PBEsol+SOC gives NbVCl6 (Fm-3m) a total magnetic moment per atom of 0.25 μB/atom.
HSE12s predicts that CaZn intermetallic (Pm3̄m) has an atomic volume of 25.9 Å³ per atom.
PET-OMAD-S (machine-learned potential) gives Rh₆SnPb intermetallic (C2/m) (ordered C2/m structure) a B_0 of 228 GPa.
AM05 predicts that In4AsSb3 (Pc) (remark: doubtful: it includes the strain energy of another functional's geometry) has an E_form of -0.13 eV/atom.
HSE06 hybrid DFT gives TiMoReS₆ (titanium molybdenum rhenium sulfide) (P3m1) a D(E) averaged from about 0.2 eV below to about 0.2 eV above E_F of 0.271 states/eV per atom and a largest local magnetic moment (spin contribution) of 0.124 Bohr magnetons.
HSE06+D3(BJ) gives orthorhombic benzene (C₆H₆) ((010) biaxial strain, ε = +1.5%) (remark: doubtful: the cell isn't fully relaxed) a computed direct band gap of 5.484 eV, a m_h* (harmonic average over directions) of 2.290 m_0, a strain energy per atom of 0.164 meV/atom and an average of the two in-plane principal stresses (tension taken as positive) of 0.118 GPa. When unstrained C6H6 (Pbca) is measured, the band gap is 8.0 eV (upper end of the quoted range of measured gaps).
DFT (PBEsol) predicts that CoNi₃PtGe (cobalt nickel platinum germanide) (P3m1) has an E_form of -0.12 eV/atom.
HSE06+D3 gives xenon (Im3̄m) an atomic volume of 73.1 Å³ per atom.
r2SCAN meta-GGA gives bismuth orthoniobate (Cmc2₁) (uniaxially strained by -2% along [010]) an a of 3.927 Å, a lattice parameter b of 14.79 Å, a c of 5.648 Å, a ρ of 7.408 g/cc, a mean NN distance of 2.009 Å and a minimum first-shell distance around Nb of 1.851 Å. Measurements on unstrained BiNbO4 (phase not stated) find a density of 7.297 g/cm³ (from XRD lattice parameters).
PET-OMat-S (machine-learned potential) gives Co₄CuAg intermetallic (P4/mmm) an E_form of 0.20 eV/atom.
SevenNet-l3i5 (machine-learned potential) predicts that ordered In₀.₂₅Sc₀.₇₅N (R3m) ((0001) biaxial strain, ε = +2.4%) has an atomic volume of 15.4 Å³ per atom.
DFT-LDA gives Rb₂CaMgSb₂ (rubidium calcium magnesium antimonide) (P4̄m2) a m_e* of 0.16 m_0.
SG4 gives Pt5PbP (P4/mmm) (+2.4% biaxial strain in the (110) plane) a D(E) averaged from about 0.2 eV below to about 0.2 eV above E_F of 0.391 states/eV per atom, a strain energy per atom of 21.32 meV/atom and an average of the two in-plane principal stresses (tension taken as positive) of 8.470 GPa.
DFT (PBEsol) gives ordered In₀.₄Al₀.₆N (C2/m) (+2% biaxial strain in (001), no Poisson relaxation) a m_h* (harmonic average over directions) of 0.584 m_0, a strain energy per atom of 12.07 meV/atom and an average of the two in-plane principal stresses (tension taken as positive) of 9.359 GPa.
EAM (force field) gives Ni3Fe (Pmmn) (-2% biaxial strain in the (001) plane) an atomic volume of 10.9 Å³ per atom. In the lab, unstrained Ni3Fe (Pm-3m) shows a volume of 11.14 Å³/atom (diffraction).
DFT (PBEsol) predicts that Ga2AlN2P (Imm2) (+0.5% biaxial strain in the (010) plane) has a median ħω of optical transitions of 5.515 eV, a strain energy per atom of 0.557 meV/atom and an average of the two in-plane principal stresses (tension taken as positive) of 1.384 GPa.